DFT results

Calculations on antifluorite lithium selenide (+1% isotropic strain within the (110) plane) with GW (G₀W₀@PBE) yield a calculated energy gap of 4.5 eV. With optB88-vdW, we obtain for TiSO5 (Pnma, no. 62) (at 6 GPa) a calculated energy gap of 2.2 eV. With HSE, we obtain for AgCuBr2 (P-4m2) (on the lattice of AgCuCl2) a calculated Eg (direct) of 2.483 eV. Calculations on InGaAl2N4 (R3m) with GGA-PBE yield an atomic volume of 12 Å³/atom. With GGA-PBEsol, we obtain for YAlO3 (R32) a GH of 78.45 GPa, a VRH Young's modulus of 205.8 GPa, a c11 of 323.7 GPa, a c12 of 154.6 GPa and a c13 of 122.7 GPa. With TPSS, we obtain for an ultrathin sheet of In3GaTe4 (biaxial strain ε∥ = +4.5%) (remark: doubtful) an orientationally averaged effective hole mass (harmonic average) of 1.086 m_e. Calculations on MgLaLuO4 (I4mm, no. 107) (at 12 GPa) with GGA-PBE yield a calculated Eg (direct) of 2.925 eV. With GGA-PBE, we obtain for Sc2Al2Sn (P4/mbm) an enthalpy of formation of -0.4 eV per atom. Calculations on La2YAl3O9 (P-3m1) with LDA yield an average electron effective mass of 0.52 m_e. Calculations on sodium bromide (P63/mmc, no. 194) (wurtzite input cell) with AM05 yield an atomic volume of 33 Å³/atom. Experimentally, NaBr (Fm-3m) has a volume of 26.64 Å³/atom (diffraction). Calculations on InAlAsBi (Pmm2) with RPBE yield an atomic volume of 32 Å³/atom. Calculations on lead selenite (P21/m, no. 11) with rev-vdW-DF2 yield an average electron effective mass of 0.50 m_e. With GGA-PBE, we obtain for Ti4C3N (R-3m, no. 166) (-0.75% isotropic strain within the (0001) plane) an atomic volume of 10 Å³/atom. With SCAN, we obtain for magnesium titanate (I4/mcm, no. 140) a calculated Eg (direct) of 2.722 eV. Experiment gives MgTiO3 (R-3) a band gap of 3.7 eV (298 K). Calculations on K2AgAlCl6 (Fm-3m) (+1.6% biaxial strain in the (001) plane, other dimensions held) with LDA (remark: doubtful) yield an orientationally averaged effective hole mass (harmonic average) of 1.030 m_e. Calculations on KBiHf2O6 (Amm2, no. 38) (relaxed from the Cm phase) with GGA-PBEsol yield an enthalpy of formation of -2.8 eV per atom.